Calculated properties

formula, space group, system, functional, remark, result, experiment
ordered W0.25Mo0.75S2, P63/mmc, -, GFN1-xTB (tight binding), doubtful: it relaxed to a cell whose proportions differ from the given one's by over 8%, conduction-band effective mass 0.78 m_0, -
BaPbHfZrO6, Pmmm, +2% uniaxial strain along [010], GGA-PBEsol, -, ΔE vs. the undeformed cell 3.904 meV atom⁻¹; stress along the uniaxial loading direction (positive for tension) 4.353 GPa, -
ordered Sc0.8In0.2N, C2/m, -, GGA-PBEsol, -, conduction-band effective mass 0.41 m_0, -
MnRuAs, P-62m, under an applied pressure of 6 GPa, revPBE, -, electronic density of states near the Fermi level (within about 0.2 eV) 0.511 states/eV per atom; DOS spin polarization near EF -25.58 %; maximum atom-resolved spin moment 3.407 μB, -
Hf2SnSiO8, I-4m2, "under biaxial strain of +2% in the (100) plane, other dimensions fixed", HSE06@PBE, -, calculated band gap 4.54 eV, -
In2Se3, -, 2D form, HSE06@PBE, -, calculated smallest direct gap 1.233 eV, -
TiRuNi2Si8, Cmmm, -, GGA-PBE, -, electronic density of states near the Fermi level (within about 0.4 eV) 0.323 states/eV per atom, -
Sr2ZrRuO6, I4/m, "under biaxial strain of -4.5% in the (001) plane, other dimensions fixed", HSE, "doubtful: the run may have ended in a false, metastable or unconverged electronic or spin state", maximum atom-resolved spin moment 1.497 μB, -
Co3Nb4O13, R3m, -, r²SCAN, -, net spin moment 0.45 μ_B/atom, -
HfZr2Se6, -, 2D form, GGA-PBEsol, -, lattice constant a 6.458 Å; mean nearest-neighbor separation 2.659 Å; vertical distance between the top and bottom atoms 3.155 Å, -
CuSO3, P21/m, -, PBEsol+U+D3, doubtful, directionally averaged hole effective mass (harmonic mean) 0.898 m_0, -
Cd2Sn2STe3, Pmmm, -, GGA-PBEsol, -, volume per atom 26.9 Å^3/atom, -
ordered Cs0.5Na0.5H, R-3m, -, GGA-PBEsol, -, E_f -0.12 eV/atom, -
Sc2Y2AlN5, R3m, under an applied pressure of 15 GPa, GGA-PBEsol, -, calculated band gap 0.00 eV, -
AsSbSeTe2, R3m, -, PET-MAD-S 1.6+D3(BJ) (machine-learned potential), -, C44 16.36 GPa; Poisson's ratio νH in the Hill approximation 0.265; vL (polycrystal) 2.938 km/s; transverse wave speed cT in a polycrystalline solid 1.660 km/s; ΘD (elastic) 179.6 K, -
CuNi3Ag2Sn2, Pmm2, -, GGA-PBE, -, E_f -0.02 eV/atom, -
SiSn, P3m1, "+2% biaxial strain in the (11-20) plane, other dimensions held", GGA-PBEsol, -, mean nearest-neighbor separation 2.548 Å; minimum distance from Si to its nearest neighbors 2.380 Å; longest Si bond length in the first coordination shell 2.629 Å, -
wolframite-type ScTaO4, P2/c, +3% uniaxial strain along [001], HSE, -, calculated smallest direct gap 5.585 eV, -
Ag3AuCu2Sn2, Amm2, under an applied pressure of 20 GPa, LAK, -, volume per atom 16.0 Å^3/atom, -
H4CuO2Cl2, C2/m, -, rSCAN, not the ground state, volume per atom 12.4 Å^3/atom, H4CuO2Cl2 (Pmna): volume = 12.34 Å³/atom (diffraction)
ordered Al0.75In0.25N, P63mc, "under biaxial strain of +3% in the (0001) plane, other dimensions fixed", PET-OMat-S (machine-learned potential), -, ΔE vs. the undeformed cell 25.96 meV atom⁻¹; average in-plane stress (σxx + σyy)/2 (tensile > 0) 10.95 GPa, -
ordered ZnS0.5Se0.5, P3m1, "P3m1-ordered, unlike-pair fraction 12%", GGA-PBE, -, E_f -0.74 eV/atom, -
HfSnSe2Te2, P-6m2, under an applied pressure of 3 GPa, PBE+D3(BJ), -, electronic density of states near the Fermi level (within about 0.2 eV) 0.392 states/eV per atom, -
ReSeTe, P-6m2, -, r²SCAN, -, net spin moment 0.25 μ_B/atom, -
Rb3GdB2O6, Pnnm, -, PBE+U, -, maximum atom-resolved spin moment 6.840 μB, -
double perovskite Ba2MgMoO6, -, -, MACE-MPA-0 (machine-learned potential), -, volume per atom 13.8 Å^3/atom, -
In2GeGa2Te5, R3m, -1.5% biaxial strain in the (0001) plane, GGA-PBEsol, doubtful, ΔE vs. the undeformed cell 2.730 meV atom⁻¹, -
CaMoO3, Cmcm, -4.5% biaxial strain in the (001) plane, GGA-PBEsol, -, electronic density of states near the Fermi level (within about 0.2 eV) 0.393 states/eV per atom; ΔE vs. the undeformed cell 56.65 meV atom⁻¹; average in-plane stress (σxx + σyy)/2 (tensile > 0) -18.85 GPa, -
InGaAsP, Pm, -, PET-OMat-S (machine-learned potential), -, volume per atom 25.0 Å^3/atom, -
In2Sb2SeTe5, Pm, -, r2SCAN+D3(BJ), doubtful: it includes the strain energy of another functional's geometry, E_f -0.29 eV/atom, -
Th2N2BrCl, P21/m, +3% equibiaxial strain in (001), GGA-PBEsol, doubtful, directionally averaged hole effective mass (harmonic mean) 1.107 m_0, -
wurtzite AlSb, -, -, GGA-PBEsol, doubtful, static relative permittivity 13.0, "AlSb (zincblende, F-43m): static permittivity = 11"